First-principles data

Within PBE0, monoclinic TlGaSe<sub>2</sub> is found to have a formation energy per atom of -0.69 eV per atom. In the lab, GdRh (Pm-3m) shows a formation enthalpy of -140 kJ/mol (298 K, high temperature calorimetry). Within RPBE, B2 GdRh is found to have a formation energy per atom of -0.76 eV per atom. In the lab, Li3N (P6/mmm) shows a formation enthalpy of -170 kJ/mol, or -0.43 eV per atom (by oxide melt drop solution calorimetry). α-Li<sub>3</sub>N was studied in HSEsol, where its formation energy per atom equals -0.41 eV per atom. Ni2HfGa in Fm-3m was studied in r2SCAN, where its formation energy per atom equals -0.57 eV per atom. Within HSE06, YAB (YAl3(BO3)4) in R32 is found to have a formation energy per atom of -2.96 eV per atom. As measured, NiFe2O4 (trevorite, Fd-3m) has a formation enthalpy of -258.1 kcal/mol. inverse spinel NiFe<sub>2</sub>O<sub>4</sub> in No. 74 was studied in vdW-DF2, where its formation energy per atom equals -1.46 eV per atom. In the lab, RbH (Fm-3m) shows a formation enthalpy of -52 kJ/mol (298 K). rock-salt RbH in No. 225 was studied in PBE, where its formation energy per atom equals -0.16 eV per atom. scheelite-type HfGeO<sub>4</sub> was studied in HSE06, corrected for spin-orbit coupling, where its formation energy per atom equals -2.68 eV per atom. Within revPBE+D3, Na2In2GeS6 in Cc is found to have a formation energy per atom of -0.80 eV per atom. Experimentally, RhGa3 (P42/mnm) has a formation enthalpy of -179.6 kJ/mol (powder, high-temperature direct synthesis calorimetry). RhGa3 in P42/mnm was studied in HSE06, where its formation energy per atom equals -0.56 eV per atom. Within LDA, D-type Er<sub>2</sub>S<sub>3</sub> is found to have a formation energy per atom of -2.17 eV per atom. As measured, Gd2O3 (Ia-3) has a formation enthalpy of -1819.6 kJ/mol (298.15 K). cubic Gd<sub>2</sub>O<sub>3</sub> was studied in r2SCAN+rVV10, where its formation energy per atom equals -3.77 eV per atom. Experimentally, CdSb (Pbca) has a formation enthalpy of -15.1 kJ/mol (298 K). Within LAK, CdSb in Pbca is found to have a formation energy per atom of -0.15 eV per atom. Pd2Al in Pnma was studied in r2SCAN+D4, where its formation energy per atom equals -0.84 eV per atom. Within AM05, L21 Ni<sub>2</sub>NbSn is found to have a formation energy per atom of -0.25 eV per atom. Within vdW-DF2, SrAuSi<sub>3</sub> in No. 107 is found to have a formation energy per atom of -0.17 eV per atom. Within r2SCAN0, Heusler Pd<sub>2</sub>MnSn is found to have a formation energy per atom of -0.74 eV per atom. When SbO2 (Pna21) is measured, the formation enthalpy is -214 kcal/mol for Sb2O4 (orthorhombic, 298 K). Within rev-vdW-DF2, SbO<sub>2</sub> in No. 33 is found to have a formation energy per atom of -1.45 eV per atom. Measurements on LiBr (Fm-3m) find a formation enthalpy of -87.1 kcal/mol (298 K, relative to gaseous bromine). Within HSE06, rock-salt LiBr in Fm-3m is found to have a formation energy per atom of -1.67 eV per atom. Within revPBE+D3, GdAg2 in I4/mmm is found to have a formation energy per atom of -0.27 eV per atom. Cs<sub>2</sub>W<sub>3</sub>O<sub>9</sub>(TeO<sub>3</sub>) in No. 173 was studied in optB88-vdW, where its formation energy per atom equals -2.26 eV per atom. Within PBE+D3, PrB<sub>6</sub> in No. 221 is found to have a formation energy per atom of -0.50 eV per atom. Experiment gives LaPO4 (P21/c) a formation enthalpy of -1994 kJ/mol (powder, 298 K, oxide melt solution calorimetry). Within HSEsol, LaPO4 in P21/c is found to have a formation energy per atom of -3.27 eV per atom. Measurements on AgF (Fm-3m) find a formation enthalpy of -205 kJ/mol (at 298 K, from a thermochemical table). rock-salt AgF in Fm-3m was studied in revTPSS, where its formation energy per atom equals -0.78 eV per atom.